Calculated properties

Compound	Space group	Case	Functional	Calculated minimum vertical gap between the valence and conduction bands [eV]	lab value
half-Heusler BiPdLa	-	-	HSE06+D3	1.32	-
orthorhombic TaTlS<sub>3</sub>	#62	-	OFR2	0.49	optical gap 0.78 eV (at an unstated temperature)
zinc-blende InAs	F-43m	on the r2SCAN+rVV10 structure	HSE06 with spin-orbit coupling	0.30	band gap 0.36 eV
BaV2O5(SeO3)	Pnma	-	r2SCAN0	4.36	band gap 2.13 eV (powder, UV-vis diffuse reflectance)
Ba3Bi2TeO9	P-3c1	on the r2SCAN structure	B3LYP	3.74	-
NaInSe2	R-3m	-	B3LYP	2.14	-
cubic boron antimonide (BSb)	#216	-	B3LYP	3.55	-
anosovite-type tantalum(V) nitride	-	single point on the r2SCAN geometry	DD-r2SCANH with spin-orbit coupling	2.48	-